ZrSi₅C₆ [P3m1, No. 156]; GFN1-xTB (tight binding) (remark: without LO-TO splitting); ω_max(Γ): 833 cm⁻¹
SnTiS₄ [P-3m1, No. 164], ε_biax = +1.2% in the (0001) plane; PBE+D3(BJ) (remark: without LO-TO splitting); ω_max(Γ): 364 cm⁻¹
Cd4SSe2Te [Pm]; Stillinger-Weber (force field) (remark: without LO-TO splitting); ω_max(Γ): 354 cm⁻¹
AlRh₄Zr₂As [R-3m, No. 166]; PET-OMAD-S (machine-learned potential) (remark: without LO-TO splitting); ω_max(Γ): 331 cm⁻¹
Ge₃Si [P-4m2, No. 115]; LDA (remark: without LO-TO splitting); ω_max(Γ): 404 cm⁻¹
InAuSeTe [R3m, No. 160]; SevenNet-0 (machine-learned potential) (remark: without LO-TO splitting); ω_max(Γ): 186 cm⁻¹
ε-TiH₂ [I4/mmm, No. 139], +1.6% (001) biaxial strain, out-of-plane dimension fixed; PET-OMAD-S (machine-learned potential) (remark: without LO-TO splitting); ω_max(Γ): 1305 cm⁻¹
Na₃As [Fm-3m, No. 225], uniaxial strain ∥ [110]: -1.5%; r2SCAN (remark: without LO-TO splitting); ω_max(Γ): 189 cm⁻¹
GaAl4As5 [Imm2], +1% uniaxial strain along [001], other dimensions held; LDA (remark: without LO-TO splitting); ω_max(Γ): 363 cm⁻¹
GaNbC2 [P63mc]; PBEsol (remark: without LO-TO splitting); ω_max(Γ): 776 cm⁻¹
rock salt VC, ε_biax = +1.6% in the (001) plane; RPBE (remark: without LO-TO splitting); ω_max(Γ): 541 cm⁻¹
zinc blende GaAs; PBEsol (remark: without LO-TO splitting); ω_max(Γ): 268 cm⁻¹ [observed: highest zone-centre phonon 268.2 cm⁻¹ (far-infrared ellipsometry)]